LaAlSi (P-6m2)
functional: r²SCAN
remark: doubtful
near-Fermi-level density of states (DOS, window half-width ≈ 0.2 eV): 0.228 states/eV per atom
intraband plasma energy for polarisation parallel to the c axis: 2.258 eV
experimental value: LaAlSi (I41md): plasma energy = 1.49 eV (single crystal, 295 K, infrared reflectivity)

Pt2GeSi (Pmm2, no. 25), on the lattice of Ni2GeSi
functional: GGA-PBEsol
near-Fermi-level density of states (DOS, window half-width ≈ 0.2 eV): 0.107 states/eV per atom
Drude plasma energy ħω_p averaged over directions: 4.775 eV
bulk resistivity × MFP, directional mean: 22.91 10⁻¹⁶ Ω m²

W2MoN3 (P-6m2)
functional: r²SCAN
near-Fermi-level density of states (DOS, window half-width ≈ 0.2 eV): 0.533 states/eV per atom
Hill-averaged shear modulus G_H: 149.8 GPa
VRH Young's modulus: 396.2 GPa
stiffness matrix element C11: 656.2 GPa
stiffness matrix element C12: 205.2 GPa
stiffness matrix element C13: 247.8 GPa

4H-Ag, started as P63/mmc
functional: PBE+SOC
near-Fermi-level density of states (DOS, window half-width ≈ 0.2 eV): 0.268 states/eV per atom

Cu
functional: GGA-PBEsol
near-Fermi-level density of states (DOS, window half-width ≈ 0.2 eV): 0.297 states/eV per atom
average band velocity magnitude at E_F: 10.96 10⁵ m/s
Hill-averaged shear modulus G_H: 58.67 GPa
VRH Young's modulus: 157.4 GPa
stiffness matrix element C11: 204.9 GPa
stiffness matrix element C12: 145.1 GPa
experimental value: shear modulus = 45 GPa (fcc), Young's modulus = 120 GPa (293 K, soft), C11 = 168 GPa (fcc, single crystal), C12 = 121 GPa (single crystal, 300 K)

CsCl-type PdCa (Pm-3m, no. 221)
functional: GGA-PBE
near-Fermi-level density of states (DOS, window half-width ≈ 0.2 eV): 0.394 states/eV per atom
average band velocity magnitude at E_F: 6.578 10⁵ m/s
Hill-averaged shear modulus G_H: 21.11 GPa
VRH Young's modulus: 56.24 GPa
stiffness matrix element C11: 75.64 GPa
stiffness matrix element C12: 45.80 GPa

ε-ZrH2 (I4/mmm, no. 139)
functional: GGA-PBE
near-Fermi-level density of states (DOS, window half-width ≈ 0.2 eV): 0.210 states/eV per atom
average band velocity magnitude at E_F: 4.307 10⁵ m/s
Drude plasma energy ħω_p averaged over directions: 3.644 eV
ħω_p,ab: 3.588 eV
intraband plasma energy for polarisation parallel to the c axis: 3.753 eV
bulk resistivity × MFP, directional mean: 19.39 10⁻¹⁶ Ω m²

cubic perovskite RuBaO3 (Pm-3m, no. 221)
functional: GGA-PBE
remark: doubtful
near-Fermi-level density of states (DOS, window half-width ≈ 0.2 eV): 0.415 states/eV per atom
largest single-site spin moment (m_max): 1.074 μB

B2 ZnY (Pm-3m, no. 221)
functional: revPBE
near-Fermi-level density of states (DOS, window half-width ≈ 0.2 eV): 1.134 states/eV per atom
average band velocity magnitude at E_F: 3.045 10⁵ m/s

Al2RhNi (P4/mmm, no. 123)
functional: GGA-PBEsol
near-Fermi-level density of states (DOS, window half-width ≈ 0.2 eV): 0.503 states/eV per atom
average band velocity magnitude at E_F: 5.285 10⁵ m/s
Drude plasma energy ħω_p averaged over directions: 6.063 eV
ħω_p,ab: 6.694 eV
intraband plasma energy for polarisation parallel to the c axis: 4.548 eV
bulk resistivity × MFP, directional mean: 8.485 10⁻¹⁶ Ω m²

rock-salt YS (Fm-3m)
functional: LDA
near-Fermi-level density of states (DOS, window half-width ≈ 0.2 eV): 0.427 states/eV per atom
average band velocity magnitude at E_F: 9.226 10⁵ m/s
Drude plasma energy ħω_p averaged over directions: 7.085 eV
bulk resistivity × MFP, directional mean: 9.516 10⁻¹⁶ Ω m²

Tl (P6_3/mmc, no. 194), at 1 GPa
functional: r²SCAN
near-Fermi-level density of states (DOS, window half-width ≈ 0.2 eV): 0.402 states/eV per atom
average band velocity magnitude at E_F: 11.68 10⁵ m/s

Nb3Al5 (P4/mmm)
functional: LDA
near-Fermi-level density of states (DOS, window half-width ≈ 0.2 eV): 0.490 states/eV per atom

TiZr2NbN4 (P-6m2)
functional: LDA
near-Fermi-level density of states (DOS, window half-width ≈ 0.2 eV): 0.400 states/eV per atom

MoSiC2 (P-4m2)
functional: revPBE
near-Fermi-level density of states (DOS, window half-width ≈ 0.2 eV): 0.704 states/eV per atom
average band velocity magnitude at E_F: 3.680 10⁵ m/s

AlTi2C MAX phase, -0.75% biaxial strain in the (0001) plane
functional: GGA-PBE
near-Fermi-level density of states (DOS, window half-width ≈ 0.2 eV): 0.361 states/eV per atom
energy difference ΔE with respect to the unstrained lattice: 1.809 meV atom⁻¹
average in-plane stress (σ_xx + σ_yy)/2 (tensile > 0): -2.586 GPa